First-principles data

formula	case	method	calculated band gap [eV]	experimental value
orthorhombic SRO	(100)-plane biaxial strain: -2.4%	TPSS	0.00	unstrained SrRuO3 (Pnma): band gap 0 eV (a metal, no gap)